## La2Cu3Ga6 [P-62m], (10-10) surface, 13.1 Å film
PBEsol results
remark: doubtful: the cells may differ in a second way, such as a distortion that only some of them made, so their differences needn't come from the stated change
specific surface energy: 1.20 J/m²

## Sn2Se3 [Pnma, orthorhombic], (0 1 0) surface, 6.0 Å thick film
r2SCAN results
average nearest-neighbour interatomic distance: 2.576 angstrom
film thickness (nucleus to nucleus): 6.553 angstrom
shortest interatomic distance d_min: 2.408 angstrom

## β-Ti3Au, W replacing Au (W_Au), 1 of 8 replaced
PBEsol+DMFT results
maximum PM-phase persistent d-shell moment: 0.246 μB
largest instantaneous d-shell moment m_inst: 1.669 μB

## Nb5Al [Cmmm, orthorhombic], (0 1 0) surface, 13.6 Å thick film
PET-MAD-S 1.6 (machine-learned potential) results
specific surface energy: 2.54 J/m²

## YScO4 [Cm, monoclinic], (0 1 0) surface, 8.9 Å thick film
HISS results
remark: doubtful: it includes the strain energy of another functional's geometry
specific surface energy: 1.40 J/m²

## Ir3RhIn4 [I4/mmm, tetragonal], (1 0 0) surface, 11.4 Å thick film
HSE06 results
vacuum work function: 4.77 eV

## MnPd4 [I4/m], (110) surface, 8.6 Å film
HSE06 results
remark: not the ground state
vacuum work function: 4.85 eV

## CdSnS2 [P63mc, hexagonal], (11-20) surface, 4.0 Å thick film
HISS results
ionization potential (IP): 5.89 eV

## ZnBi2F8 [C2/m, monoclinic], (0 1 0) surface, 3.7 Å thick film
HISS results
calculated electronic band gap: 6.11 eV

## ordered SnS1.5Te0.5 [P1, triclinic], Cl replacing Te (Cl_Te) (site 1 of 2), 1 of 4 replaced
PET-OMAD-S (machine-learned potential) results
remark: doubtful: it includes the strain energy of another functional's geometry
energy of substitution: -1.42 eV

## Y3PdZn3Ge2 [P-62m, hexagonal]
PBEsol results
volume: 19.0 A^3/atom

## Rb2As3 [Fmmm, orthorhombic], neutral vacant Rb site (Va_Rb) (8-fold site), rubidium-rich, 30 atoms/cell
AM05 results
remark: doubtful: it includes the strain energy of another functional's geometry
defect formation enthalpy ΔHf: 1.83 eV

## Cu2InFeSe4 [I-42m, tetragonal]
PBEsol results
net magnetic moment μ: 0.50 μB per atom

## ordered Cs0.5Rb0.5LiSe [P4mm, tetragonal]
DD-RSH-CAM+SOC results
calculated widest DOS gap near the Fermi level EF: 4.009 eV
calculated E_gap (HOMO-LUMO): 4.009 eV

## Mg3HfTi2N6 [C2/m]
WC results
remark: doubtful
electron effective mass m*: 0.40 m_e

## HfZrRuRh [F-43m, cubic], neutral vacant Hf site (Va_Hf), 32-atom supercell, elemental reference states
r2SCAN results
defect formation enthalpy ΔHf: 2.18 eV

## CoO [P63mc, hexagonal], (11-20) surface, 8.6 Å thick film
PBEsol results
remark: not the ground state
vacuum work function: 5.12 eV
experimental value: CoO (Fm-3m): work function 4.6 eV (photoemission spectroscopy)

## Ba4LaSn3O12 [Im-3m, cubic], Ge replacing Sn (Ge_Sn), 1 of 6 replaced
HISS results
D(E) averaged from about 0.4 eV below to about 0.4 eV above EF: 0.460 states/eV per atom

## CdI2 [P-3m1, trigonal], 2D sheet, thickness of 3 layers
HSE03 results
calculated minimum direct band gap: 3.292 eV
hole eff. mass (directional harmonic avg.): 0.769 m_e
experimental value: CdI2 (P63mc): smallest direct gap 3.8 eV (at an unstated temperature, by optical reflectivity, on a single crystal)

## KTlCl2 [R-3m]
r2SCAN results
cell parameter a: 4.484 angstrom
unit cell dimension c: 22.23 angstrom

## KScTi2O6 [C2/c, monoclinic], (0 0 1) surface, 8.8 Å thick film
HSE06 results
average nearest-neighbour interatomic distance: 1.905 angstrom
film thickness (nucleus to nucleus): 7.248 angstrom
shortest interatomic distance d_min: 1.751 angstrom

## Sr3Ta4O12 [Im-3], Ca substituting for Sr, 1 in 6
r2SCAN results
energy of substitution: 0.43 eV

## Na2ZrCl6 [R-3], sheet, 1 layer
MS-PBEl results
remark: doubtful: it includes the strain energy of another functional's geometry
formation enthalpy: -1.87 eV per atom

## SrAl2As2 [R-3m, rhombohedral], neutral interstitial Al (Al_i), supercell size: 35 atoms
HSE06 results
calculated widest DOS gap near the Fermi level EF: 0.521 eV
calculated E_gap (HOMO-LUMO): 0.000 eV